First-principles data

Compound & Symmetry & System & experiment & Theory & Remark & Result \\
\hline
Nb$_{3}$Ta & Fm$\bar{3}$m, #225 & constrained to the TaW$_{3}$ lattice & - & revPBE & - & computed band gap 0.00 eV \\
tetragonal calcium titanium trioxide & I4/mcm, #140 & - & CaTiO3 (Pnma): band gap = 3.5 eV (approximate value) & LDA & - & computed band gap 2.22 eV \\
Rb2K2Ni2O5 & P21/c & - & - & PBE+U & - & volume 18.2 Å³/atom \\
Cu$_{3}$PBi & P$\bar{6}$m2, #187 & - & - & PBEsol & - & density of states within about 0.2 eV of the Fermi level 0.511 states/eV per atom \\
cubic cobalt diselenide & - & - & formation enthalpy = -92.5 kJ/mol (298.15 K, from cell measurements at 343 to 431 K, electrochemical cell) & PET-OMat-S (machine-learned potential) & - & formation energy -0.28 eV/atom \\
LiAgCO3 & P21/c & P21 order with 83% unlike pairs & - & PBEsol & - & mean electron effective mass 1.07 m_e \\
CuAu-ordered Ga2AsP & P-4m2 & - & - & r2SCAN & - & lowest optical phonon at the zone centre (negative if imaginary) 94.88 cm⁻¹; mean electronic relative permittivity 10.33; long-wavelength refractive index (mean over directions) 3.214 \\
AuMg & P63/mmc & - & - & PBE & - & density of states within about 0.2 eV of the Fermi level 0.295 states/eV per atom; mean Fermi velocity 10.21 10⁵ m/s \\
Al$_{2}$In$_{3}$P$_{5}$ & I$\bar{4}$m2, #119 & +2% (001) biaxial strain & Al2In3P5 (alloy, P63mc): band gap = 2.23 eV (nanostructure, 300 K, photoluminescence) & r²SCAN+D4 & - & computed band gap 1.62 eV \\
Mo$_{4}$S$_{3}$Se$_{5}$ & Pm, #6 & +1% [100] uniaxial strain & - & HSE06@PBE & - & computed smallest direct gap 1.639 eV \\
AlGaPAs & R3m, #160 & - & - & PBEsol & - & mean electron effective mass 0.12 m_e \\
Hf6CoNi3Si6 & Cm & -1.5% biaxial strain in the (001) plane & - & PBEsol & - & volume 14.5 Å³/atom \\
Ti$_{3}$HfGe$_{2}$Si$_{6}$ & P2, #3 & +0.75% (001) biaxial strain & - & MACE-MPA-0 (machine-learned potential) & - & energy relative to the unstrained cell 1.558 meV/atom; mean in-plane stress, positive in tension 2.170 GPa \\
PdCo$_{2}$Fe & P4mm, #99 & +1.2% (110) biaxial strain & - & PBE & - & volume 12.5 Å³/atom \\
tetragonal PbTiO3 & P4mm & -1.5% uniaxial strain along [110] & unstrained PbTiO3 (P4mm): electronic permittivity = 7 (300 K), refractive index = 2.668 (ceramic, at 633 nm, 300 K, ellipsometry) & PBE & - & lowest optical phonon at the zone centre (negative if imaginary) 92.63 cm⁻¹; mean electronic relative permittivity 6.124; long-wavelength refractive index (mean over directions) 2.475 \\
PdCd & Pm$\bar{3}$m, #221 & - & PdCd (P4/mmm): volume = 16.64 Å³/atom (diffraction) & PBEsol & - & volume 16.6 Å³/atom \\
monoclinic zirconium(IV) oxide & - & -1.6% (010) biaxial strain & - & PBEsol & - & hole mass (harmonic mean over directions) 1.395 m_e; energy relative to the unstrained cell 4.499 meV/atom; mean in-plane stress, positive in tension -3.800 GPa \\
MoW$_{3}$Se$_{2}$Te$_{6}$ & Pm, #6 & - & - & r²SCAN+D3(BJ) & - & formation energy -0.25 eV/atom \\
BST 50/50 & Fm$\bar{3}$m, #225 & (001) plane strained biaxially by -4.5%, remaining dimensions unchanged & BaSrTi2O6 (alloy, Pm-3m): smallest direct gap = 3.96 eV (film, optical transmittance) & PBE & - & computed smallest direct gap 1.869 eV \\
Al$_{3}$InO$_{6}$ & R$\bar{3}$, #148 & - & - & PBEsol & - & lowest optical phonon at the zone centre (negative if imaginary) 162.2 cm⁻¹; mean electronic relative permittivity 3.428 \\
simple cubic germanium & Pm$\bar{3}$m, #221 & - & Ge (diamond, Fd-3m): bulk modulus = 75 GPa (single crystal, adiabatic) & GFN1-xTB (tight binding) & - & bulk modulus 100 GPa \\
hexagonal barium zirconium selenide & P6$_{3}$/mmc, #194 & - & - & MACE-MPA-0 (machine-learned potential) & - & volume 29.5 Å³/atom \\
MgGePb2N4 & Ama2 & - & - & PET-OMat-S (machine-learned potential) & - & transverse speed of sound in a polycrystal 1.971 km/s; elastic Debye temperature 263.3 K \\
Al$_{3}$Sc$_{2}$BN$_{6}$ & Cm, #8 & - & - & WC & - & computed band gap 2.10 eV \\
In3TeSeS & Cm & - & - & LDA & - & mean electron effective mass 0.10 m_e \\
rutile MgF2 & P42/mnm & -1.2% biaxial strain in the (001) plane & unstrained MgF2 (sellaite, P42/mnm): density = 3.177 g/cm³ (X-ray); unstrained MgF2 (tetragonal, P42/mnm): a = 4.623, c = 3.052 Å (298 K) & PBEsol & - & lattice constant a 4.583 Å; lattice constant c 3.087 Å; density 3.191 g/cm³; mean distance to the nearest neighbour 1.968 Å; shortest distance from Mg to its first shell of neighbours 1.968 Å; longest distance from Mg to its first shell of neighbours 2.001 Å \\
CaSe$_{2}$ & I4/mmm, #139 & +1% [001] uniaxial strain & - & r²SCAN+rVV10 & - & lowest optical phonon at the zone centre (negative if imaginary) 31.76 cm⁻¹ \\
2H delafossite copper(I) gallium oxide & - & +1% (0001) biaxial strain & - & PBEsol & doubtful & hole mass (harmonic mean over directions) 3.247 m_e \\
IrMoO$_{6}$ & P4/mmm, #123 & at a pressure of 20 GPa & - & PBE & - & lattice constant a 3.693 Å; lattice constant c 7.399 Å; density 6.320 g/cm³; mean distance to the nearest neighbour 1.844 Å; shortest distance from Mo to its first shell of neighbours 1.840 Å; longest distance from Mo to its first shell of neighbours 1.847 Å \\
NiPt$_{4}$Mo$_{2}$Si$_{5}$ & Pm, #6 & -1% [001] uniaxial strain & - & r2SCAN & - & longest distance from Mo to its first shell of neighbours 2.999 Å; mean transverse strain 0.354 % \\
rock-salt RbI & Fm-3m & - & optical gap = 5.7 eV (lowest absorption peak) & GW (G0W0 from PBE) & - & computed band gap 6.09 eV \\
Zr$_{2}$SSe$_{2}$Te & - & isolated sheet, +1% in-plane biaxial strain & - & PBEsol & - & mean distance to the nearest neighbour 2.646 Å; height between the outermost atoms 3.459 Å; shortest distance from Se to its first shell of neighbours 2.653 Å; longest distance from Se to its first shell of neighbours 2.702 Å \\